DFT results

Mg2Mn5Se2Te5 [R3m] was studied in DFT (PBEsol) (remark: not the ground state), where its total magnetic moment per atom equals 1.8 μB/atom.

Within DFT (PBEsol), FeCuN [P4/nmm] (at 8 GPa) is found to have a total magnetic moment per atom of 0.6 μB/atom.

Within DFT (r2SCAN), Co5In [P-62m] is found to have a total magnetic moment per atom of 1.5 μB/atom.

VO2At [Cmcm] was studied in HLE17, where its total magnetic moment per atom equals 0.2 μB/atom.

Na2InRhCl6 [R3] was studied in r2SCAN+D3(BJ), where its total magnetic moment per atom equals 0.2 μB/atom.

Mg2MnHf3Ir6 [Immm] was studied in vdW-DF, where its total magnetic moment per atom equals 0.4 μB/atom.

Ba2LaRuO6 [R-3] (+1.5% biaxial strain in the (0001) plane, other dimensions held) was studied in hybrid DFT (HSE06) (remark: not the ground state), where its total magnetic moment per atom equals 0.3 μB/atom.

Cu2MoBr6 [R-3] was studied in r2SCAN+D3(BJ), where its total magnetic moment per atom equals 0.2 μB/atom.

Within r2SCAN+rVV10, Li2ScMnSe4 [P2/m] is found to have a total magnetic moment per atom of 0.5 μB/atom.

Within SOGGA11, CaMo2O4 [I4_1/amd] (+3.6% uniaxial strain along [100], other dimensions held) is found to have a total magnetic moment per atom of 0.0 μB/atom.

Within DFT (PBEsol), antiperovskite Co4N (+0.8% biaxial strain in the (001) plane) is found to have a total magnetic moment per atom of 1.2 μB/atom.

Within PBEsol+U, NiZrF6 [Fm-3m] is found to have a total magnetic moment per atom of 0.2 μB/atom.

FeMn4Ge3 [P4/mmm] was studied in hybrid DFT (HSE06), where its total magnetic moment per atom equals 2.4 μB/atom. Experiment gives Mn0.8Fe0.2Ge0.6 (alloy, P63/mcm) a saturation moment per atom of 1.312 μB (Sucksmith balance).

Ca2VO3 [Immm] (+0.8% uniaxial strain along [010]) was studied in DFT (PBEsol), where its total magnetic moment per atom equals 0.0 μB/atom.

CrTiSiC3 [P3m1] was studied in r2SCAN+SOC, where its total magnetic moment per atom equals 0.3 μB/atom.

TiPtAu2 [P4/mmm] was studied in DFT (PBEsol) (remark: doubtful: two programs disagree under PBEsol), where its total magnetic moment per atom equals 0.3 μB/atom.

VRuIr2O8 [Immm] was studied in hybrid DFT (HSE06) (remark: doubtful: the cells may be in different spin or electronic states, so their differences needn't come from the stated change), where its total magnetic moment per atom equals 0.1 μB/atom.

Within MS1, Sr2MnO3 [Immm] (-1% uniaxial strain along [010]) (remark: doubtful: the cells may be in different spin or electronic states, so their differences needn't come from the stated change) is found to have a total magnetic moment per atom of 0.5 μB/atom.

Within hybrid DFT (HSE06), Lu3CoNi2 [P4/mmm] is found to have a total magnetic moment per atom of 0.3 μB/atom.

Fe2Co3 [I4/mmm] was studied in DFT (r2SCAN), where its total magnetic moment per atom equals 2.3 μB/atom.

Within DFT (r2SCAN), B2 MnPd [Pm-3m] (+2% biaxial strain in the (110) plane) (remark: not the ground state) is found to have a total magnetic moment per atom of 2.3 μB/atom.

VHf2S3Se3 [P3m1] was studied in hybrid DFT (HSE06), where its total magnetic moment per atom equals 0.1 μB/atom.

TiMnPt2 [I4/mmm] was studied in DFT (r2SCAN), where its total magnetic moment per atom equals 1.0 μB/atom.

Within rVV10, Sr2Fe2OSe2F2 [I4/mmm] is found to have a total magnetic moment per atom of 0.8 μB/atom.